DFT results

Crystal & Space group & System & Functional & Remark & Result & measured \\
\hline
Ba2Cd3O5 & C2/m & - & DFT (r2SCAN) & - & shear modulus 41 GPa; Young's modulus 108 GPa & - \\
Ca2 N2 Sr1 & Ibca & - & r2SCAN+U & - & formation energy -0.8 eV per atom & - \\
Fe1 O3 Tl1(121) surface & Pnma & - & r2SCAN+U & - & surface energy 1.0 J/m² & - \\
Be1 P2 Rb2 Zn1 & Pmma & - & DFT (r2SCAN) & - & formation energy -0.5 eV per atom & - \\
C16 Ca15 N32 Sn1 & R-3m & - & B3LYP & - & net magnetic moment 0.0 μB per atom & - \\
Co2 K4 N7 W2 & P-1 & - & DFT (r2SCAN) & - & density 4.62 g/cm³; energy above competing phases 85 meV/atom; cohesive energy 4.55 eV/atom & - \\
Mn1 Ni1 Si1 & P-62m & - & DFT (r2SCAN) & the magnetic order is undecided & net magnetic moment 1.1 μB per atom & Mn1 Ni1 Si1 (Pnma): saturation moment per atom = 0.8733 μB (saturation magnetization) \\
Ca4 Ge2 S3 & P63/mmc & neutral S vacancy defect & r2SCAN+rVV10 & - & change of the net moment by a vacancy 0.00 μB & - \\
KNa11BiNb3O16 & Cm & - & DFT (r2SCAN) & - & shear modulus 38 GPa; Young's modulus 95 GPa & - \\
Ba3As2S6 & R3c & (11-20) surface, against: CdTe & HSE06, with the vacuum from r2SCAN+rVV10 & - & ionisation energy by HSE06 5.20 eV; electron affinity by HSE06 2.21 eV & - \\
Ag1 Cs2 Ge3 Sb1 & P213 & - & DFT (r2SCAN) & - & shear modulus 12 GPa; Young's modulus 30 GPa & - \\
F3 H3 Hg1 O1(11-20) surface & R3c & - & band alignment in G0W0 (on r2SCAN's bands) & - & ionisation energy by G0W0 9.99 eV; electron affinity by G0W0 at the most stable face 4.96 eV & - \\
Nb4 O5 & I4/m & - & DFT-PBEsol & - & formation energy -2.0 eV per atom & - \\
Ir1 Os3 Y2(10-11) surface & R-3m & - & DFT (r2SCAN) & - & work function 2.9 eV & - \\
F1 O47 Si23 Tc1 & P1 & - & DFT (r2SCAN) & the magnetic order is undecided & largest atomic moment 2.09 μB; magnetisation 0.05 T; lead of parallel spins over the best other order 0.0 meV per magnetic atom & - \\
Ca2 Mg1 O3(10-12) surface & P-3m1 & - & DFT (r2SCAN) & - & ionization potential 4.4 eV & - \\
PdPS & Pbcn & - & DFT (r2SCAN) & - & shear modulus 29 GPa; Young's modulus 73 GPa & - \\
Mo1 O10 Ti1 V2 & P4 & - & r2SCAN+U & - & capacity on filling it with Li 65 mAh/g & - \\
wolframite-type ZnMoO4 & - & - & r2SCAN+U+rVV10 & - & volume 11 Å³ per atom & ZnMoO4 (P-1): volume = 14.27 Å³/atom (diffraction) \\
As3 Sb3 Se6 Te2 W4 & P3 & - & r2SCAN+rVV10 & - & volume 26 Å³ per atom & - \\
Na3Hf3W8N16 & P-3m1 & - & r2SCAN+rVV10 & - & density 11.38 g/cm³; energy above competing phases 78 meV/atom; cohesive energy 6.49 eV/atom; states at Fermi level 0.10 per eV per atom & - \\
As1 Ge1 Ni4(210) surface & P21/m & slab: large & DFT (r2SCAN) & - & adsorption energy of H by r2SCAN -0.68 eV; adsorption energy of Cl by r2SCAN -1.00 eV; adsorption energy of H less that of Cl by r2SCAN 0.32 eV & - \\
Zr2TiO6 & P42/mnm & - & DFT (r2SCAN) & - & net magnetic moment 0.0 μB per atom & - \\
B6 Hf1 Ta1 Y1(20-21) surface & P-6m2 & - & DFT (r2SCAN) & - & surface energy 2.8 J/m² & - \\
Cd4SiS4Cl4 & F-43m & - & r2SCAN+rVV10 & - & formation energy -1.0 eV per atom & - \\
Si1 Sr1 Zn1 & P63/mmc & - & DFT (LDA) & - & calculated band gap 0.0 eV & - \\
Ir & C2/m & - & DFT (r2SCAN) & - & net magnetic moment 0.0 μB per atom & - \\
Ga4 K1 Pt3(102) surface & P4/mmm & - & DFT (r2SCAN) & - & surface energy 0.7 J/m² & - \\
Fe10 Mo2 Nd1 & Immm & - & DFT (r2SCAN) & - & elongation of the equilibrium shape 1.03; flatness of the equilibrium shape 1.02; share of the equilibrium shape on its main form of face 26 %; mean surface energy of the equilibrium shape 2.21 J/m²; formation energy of a 5 nm particle 0.337 eV per atom; sphericity of the equilibrium shape 0.96 & - \\
C2 Hf2 Mg1 N2 Zr1 & I4/mmm & dilute solid solution of copper & DFT (r2SCAN) & - & heat of solution of Cu 2.87 eV; heat of solution of Cu at saturation 3.09 eV; change of volume by one atom of Cu 11.3 Å³; excess of the heat at saturation over that from the element 0.22 eV & - \\
ζ-Ta4C3 & R-3m & - & DFT (r2SCAN) & - & density 14.68 g/cm³; cohesive energy 8.52 eV/atom; states at Fermi level 0.20 per eV per atom & - \\
Nb2B & I4/mcm & (112) surface & DFT (r2SCAN) & - & surface energy 2.9 J/m² & - \\